Computed values

With r2SCAN, we obtain for Fe7PtSe16 (R-3, No. 148) a density of 7.81 g/cm³, an energy above competing phases of 92 meV/atom, a cohesive energy of 3.53 eV/atom and a states at Fermi level of 0.33 per eV per atom.
With r2SCAN, we obtain for Ga3O3N (Ima2, No. 46) a density of 6.24 g/cm³, an energy above competing phases of 66 meV/atom and a cohesive energy of 4.69 eV/atom.
Calculations on LaB2O4Cl (P-1) with r2SCAN yield a density of 3.98 g/cm³, an energy above competing phases of -4 meV/atom and a cohesive energy of 6.58 eV/atom.
Calculations on RuMo7Se16 (P1, No. 1) (ISPIN = 1) with r2SCAN+rVV10 yield a density of 6.82 g/cm³ and a cohesive energy of 4.49 eV/atom.
With r2SCAN, we obtain for YGa6 (P4/nbm) a density of 6.38 g/cm³, an energy above competing phases of -8 meV/atom, a cohesive energy of 3.37 eV/atom and a states at Fermi level of 0.14 per eV per atom.
With r2SCAN+rVV10, we obtain for LaAg5Cd7 (Imm2, No. 44) a density of 9.15 g/cm³, an energy above competing phases of 17 meV/atom, a cohesive energy of 2.43 eV/atom and a states at Fermi level of 0.53 per eV per atom.
With r2SCAN, we obtain for Na3SiO3(NH2) (P-1, No. 2) a density of 2.50 g/cm³, an energy above competing phases of 5 meV/atom and a cohesive energy of 4.30 eV/atom.
With r2SCAN, we obtain for zinc-blende magnesium sulphide a density of 2.06 g/cm³, an energy above competing phases of 31 meV/atom and a cohesive energy of 3.98 eV/atom. As measured, MgS (Fm-3m) has a density of 2.66 g/cm³ (calculated from X-ray cell) and a cohesive energy of 4.04 eV per atom (with the zero-point energy taken out).
Calculations on Cu8Sn3GeS12 (P1, No. 1) with HSE06 yield a density of 4.59 g/cm³ and an energy above competing phases of 3 meV/atom.
With r2SCAN, we obtain for MgTi11B24 (R-3m, No. 166) a density of 4.36 g/cm³, an energy above competing phases of 13 meV/atom, a cohesive energy of 6.63 eV/atom and a states at Fermi level of 0.14 per eV per atom.
With r2SCAN, we obtain for V5Al2 (C2/m, No. 12) a density of 5.18 g/cm³, an energy above competing phases of 88 meV/atom, a cohesive energy of 4.56 eV/atom and a states at Fermi level of 0.58 per eV per atom.
Calculations on GdRu4Sn4Sb2 (I-42m) with r2SCAN yield a density of 9.19 g/cm³, an energy above competing phases of -4 meV/atom, a cohesive energy of 4.68 eV/atom and a states at Fermi level of 0.31 per eV per atom.
With r2SCAN, we obtain for NdNiGe3 (Cmmm, No. 65) a density of 7.48 g/cm³, an energy above competing phases of 2 meV/atom and a states at Fermi level of 0.26 per eV per atom.
Calculations on Ho5Pt2Te2 (Cmcm, No. 63) with r2SCAN yield a density of 10.39 g/cm³, an energy above competing phases of 52 meV/atom and a states at Fermi level of 0.76 per eV per atom.
Calculations on SrLa4Pt4 (I4/m, No. 87) with r2SCAN yield a density of 8.54 g/cm³, a cohesive energy of 5.57 eV/atom and a states at Fermi level of 0.64 per eV per atom.
Calculations on NbPdTe5 (Cmcm, No. 63) with vdW-DF-cx yield a density of 7.35 g/cm³ and a states at Fermi level of 0.29 per eV per atom.
Calculations on LaPd3S4 (Pm-3n, No. 223) with r2SCAN yield a density of 6.28 g/cm³, an energy above competing phases of -40 meV/atom, a cohesive energy of 4.63 eV/atom and a states at Fermi level of 0.44 per eV per atom.
Calculations on C14 zirconium dialuminide (P63/mmc, No. 194) with r2SCAN yield a density of 4.58 g/cm³, an energy above competing phases of -56 meV/atom, a cohesive energy of 4.90 eV/atom and a states at Fermi level of 0.30 per eV per atom. When it is measured, the density is 4.56 g/cm³ (C14, MgZn2 type Laves phase, calculated from X-ray cell).
Calculations on GaTi8N4 (I4/m, No. 87) with r2SCAN yield a density of 5.20 g/cm³, an energy above competing phases of 49 meV/atom, a cohesive energy of 5.96 eV/atom and a states at Fermi level of 0.51 per eV per atom.
With r2SCAN, we obtain for TlHfF5 (P21/c, No. 14) a density of 7.65 g/cm³, an energy above competing phases of -19 meV/atom and a cohesive energy of 5.35 eV/atom.
Calculations on Cu2ZnSiSe2S2 (C2) with r2SCAN yield a density of 4.73 g/cm³, an energy above competing phases of 10 meV/atom and a cohesive energy of 3.69 eV/atom.
Calculations on U2RhGa3 (Cm, No. 8) with r2SCAN yield a density of 11.05 g/cm³, an energy above competing phases of 57 meV/atom, a cohesive energy of 4.63 eV/atom and a states at Fermi level of 0.90 per eV per atom.
Calculations on Ba2ScInO5 (Ima2, No. 46) with r2SCAN yield a density of 5.74 g/cm³, an energy above competing phases of 10 meV/atom and a cohesive energy of 5.60 eV/atom.
Calculations on ordered Hf0.125Ti0.875O2 (Immm, No. 71) with r2SCANh yield a density of 5.03 g/cm³ and an energy above competing phases of 30 meV/atom.
With r2SCAN, we obtain for Zr5Se2S4 (C2/m, No. 12) a density of 5.71 g/cm³, an energy above competing phases of 114 meV/atom, a cohesive energy of 5.79 eV/atom and a states at Fermi level of 0.46 per eV per atom.
With r2SCAN+rVV10, we obtain for chalcopyrite cadmium tin phosphide a density of 4.82 g/cm³ and a cohesive energy of 3.14 eV/atom. Experimentally, it has a density of 4.86 g/cm³ (chalcopyrite, from lattice constants).
With r2SCAN, we obtain for Ti3PtC2 (P63/mmc, No. 194) a density of 8.27 g/cm³, an energy above competing phases of 36 meV/atom, a cohesive energy of 6.78 eV/atom and a states at Fermi level of 0.58 per eV per atom.
Calculations on ordered In0.75Ga0.25P (P-43m, No. 215) with r2SCAN+rVV10 yield a density of 4.64 g/cm³, an energy above competing phases of 18 meV/atom and a cohesive energy of 3.52 eV/atom.
Calculations on La3Pt4Zn4 (Immm) with r2SCAN yield a density of 10.78 g/cm³, an energy above competing phases of -21 meV/atom, a cohesive energy of 4.63 eV/atom and a states at Fermi level of 0.49 per eV per atom.
With r2SCAN+rVV10, we obtain for Y4TiSi2O9F6 (Cmcm, No. 63) a density of 4.33 g/cm³, an energy above competing phases of -9 meV/atom and a cohesive energy of 6.76 eV/atom.
With r2SCAN, we obtain for EuNiIn5 (P4/mmm, No. 123) a density of 8.11 g/cm³, an energy above competing phases of -5 meV/atom, a cohesive energy of 3.07 eV/atom and a states at Fermi level of 0.39 per eV per atom.
With r2SCAN, we obtain for Ca3GaO (Pm-3m, No. 221) a density of 3.15 g/cm³, an energy above competing phases of 14 meV/atom, a cohesive energy of 3.90 eV/atom and a states at Fermi level of 0.31 per eV per atom.